First-principles data

| crystal | symmetry | case | method | remark | result | lab value |
|---|---|---|---|---|---|---|
| strontium zirconium hafnium oxide (Sr2ZrHfO6) | Amm2, #38 | started as Amm2 | r2SCAN | doubtful: it includes the strain energy of another functional's geometry | formation energy -3.65 eV/atom | - |
| As3 Ga5 P2 | I-4m2, #119 | -0.5% uniaxial strain along [100] | PBE | - | lattice constant c 28.29 Å; density 4.696 g/cm³; mean distance to the nearest neighbour 2.436 Å; shortest distance from Ga to its first shell of neighbours 2.404 Å; longest distance from Ga to its first shell of neighbours 2.472 Å; mean transverse strain 0.106 % | - |
| AlB5N6 | R3 | at 2 GPa | GFN1-xTB (tight binding) | - | calculated band gap 5.31 eV | - |
| Cd1 Ge1 Hf1 Mg1 O6 | R3, #146 | - | SevenNet-0 (machine-learned potential) | - | bulk modulus 170 GPa | - |
| zinc thioaluminate | - | nanosheet | PBE+D3(BJ) | doubtful | work function 6.62 eV | - |
| hafnium vanadium nitride (HfV3N4) | R-3m, #166 | - | PET-MAD-S 1.6 (machine-learned potential) | - | bulk modulus 256 GPa | - |
| indium gallium nitride (InGaN2) | P3m1, #156 | - | GW (G₀W₀@PBE) | - | calculated smallest direct gap 0.895 eV | In0.5Ga0.5N (alloy, wurtzite, P63mc): band gap = 1.75 eV (film, 295 K, optical absorption) |
| lithium tantalum niobium oxide (Li2TaNbO6) | R-3, #148 | -1% biaxial strain in the (0001) plane | PBE0@PBE | - | calculated smallest direct gap 5.644 eV | - |
| K5NBr2 | P4/mmm | - | r²SCAN+rVV10 | doubtful | density of states within about 0.2 eV of the Fermi level 0.162 states/eV per atom | - |
| tantalum hafnium nitride (Ta5HfN6) | P-62m, #189 | - | SevenNet-l3i5 (machine-learned potential) | - | volume 11.8 Å³/atom | - |
| zinc oxide | - | - | PBEsol | - | bulk modulus 146 GPa | bulk modulus = 136 GPa (wurtzite (B4), powder, 300 K, high-pressure XRD) |
| S1 Se1 Zn2 | P3m1, #156 | +2.25% biaxial strain in the (0001) plane | r2SCAN | - | volume 21.8 Å³/atom | - |
| epsilon-FeSi | P213 | at 6 GPa | LDA | - | volume 10.3 Å³/atom | - |
| Cu2NiSe3 | P-6m2 | - | PBE | - | lattice constant a 3.987 Å; lattice constant c 17.37 Å; density 5.871 g/cm³; mean distance to the nearest neighbour 2.364 Å | - |
| 2H-copper aluminum oxide | - | -3% uniaxial strain along [0001] | HSE06 | - | calculated band gap 3.80 eV | - |
| alpha-GaAsO4 | P3121 | +3% biaxial strain in the (11-20) plane, other dimensions held | PBE | - | calculated band gap 2.93 eV | - |
| α-BiB3O6 | C2 | -0.8% uniaxial strain along [001] | HSE06 | - | calculated band gap 5.25 eV | unstrained BiB3O6 (C2): band gap = 4.55 eV (single crystal) |
| gallium aluminum nitride (Ga2AlN3) | Cm, #8 | - | vdW-DF | - | calculated band gap 2.86 eV | Ga2AlN3 (alloy, P63mc): band gap = 4.09 eV (film, photoluminescence peak) |
| Al2 Ga2 Lu1 O12 Sc3 | R3, #146 | - | SevenNet-0 (machine-learned potential) | - | volume 10.7 Å³/atom | - |
| As2Te2S | R3m | - | rev-vdW-DF2 | - | formation energy -0.09 eV/atom | - |
| cadmium zinc tungsten oxide (CdZnW2O8) | P2, #3 | +1.5% biaxial strain in the (010) plane | PBEsol | - | lattice constant a 4.911 Å; lattice constant b 5.741 Å; lattice constant c 5.079 Å; density 7.811 g/cm³; mean distance to the nearest neighbour 1.901 Å; shortest distance from Zn to its first shell of neighbours 2.070 Å | - |
| NaCu3O2 | R-3m | - | PBEsol | - | elastic constant C13 61.96 GPa; elastic constant C33 79.89 GPa; elastic constant C44 5.89 GPa; Poisson's ratio (Hill average) 0.457; longitudinal speed of sound in a polycrystal 4.204 km/s; transverse speed of sound in a polycrystal 1.180 km/s | - |
| Zr3WGe3Si5 | P2 | - | PBE | - | density of states within about 0.4 eV of the Fermi level 0.295 states/eV per atom | - |
| D022 tantalum trialuminide | I4/mmm, #139 | -1% uniaxial strain along [001] | PBE | - | calculated band gap 0.00 eV | unstrained TaAl3 (I4/mmm): band gap = 0 eV (metallic, no gap) |